DFT results

Stillinger-Weber (force field) run on Cd5SSe3Te in Imm2 (remark: without LO-TO splitting) finished: highest optical phonon frequency at Γ = 364 cm^-1
r2SCAN run on Mg2YZn3 in P4/mmm finished: enthalpy of formation = -0.20 eV atom⁻¹
CAM-B3LYP run on V2MoO8 in Cmm2, -1% uniaxial strain along [001] finished: computed band gap Eg = 5.13 eV
SevenNet-l3i5 (machine-learned potential) run on HfTiNbZn in P4mm finished: cell volume per atom = 18.1 Å3/atom
r2SCAN run on BaSr3SiGe3 in Pmm2 finished: enthalpy of formation = -0.67 eV atom⁻¹
HSE06 run on Sc2IrNi3 in R-3m finished: cell volume per atom = 14.2 Å3/atom
r2SCAN run on HfSi4C3Ge2 in Cm finished: crystal density = 5.334 g/cm³, mean nearest-neighbour (NN) spacing = 2.012 Å, lattice parameter a = 10.83 Å, b lattice parameter = 3.414 Å, unit-cell edge length c = 8.747 Å, cell angle beta (conventional cell) = 114.7 °
r2SCAN+D4 run on nitrogen in Immm, at 3 GPa finished: computed band gap Eg = 6.91 eV; vs experiment: N2 (Pa-3): optical gap 8.5 eV (film, 6 K, VUV absorption)
HSE06 run on K2MgH4 in I4/mmm finished: computed band gap Eg = 4.50 eV
HSE06 run on Na4BaSr3As4 in P-43m finished: polycrystalline shear wave velocity = 2.159 km s⁻¹, Debye temperature from elastic constants = 225.3 K
PET-MAD-S 1.6 (machine-learned potential) run on Ca2Pt2Sn in Immm finished: cell volume per atom = 22.7 Å3/atom
r2SCAN run on AuInPd2 in Pmm2 finished: cell volume per atom = 16.9 Å3/atom
PBEsol run on VNb2W3 in P4/mmm finished: bulk elastic modulus = 252 GPa
PET-OMat-S (machine-learned potential) run on WRuAg2 in I-4m2 finished: enthalpy of formation = 0.58 eV atom⁻¹
optB88-vdW run on CaSiPAs in I2_12_12_1 (remark: doubtful: it includes the strain energy of another functional's geometry) finished: enthalpy of formation = -0.65 eV atom⁻¹
HSE06+D3 run on oxygen in Cmcm, at 6 GPa finished: cell volume per atom = 9.8 Å3/atom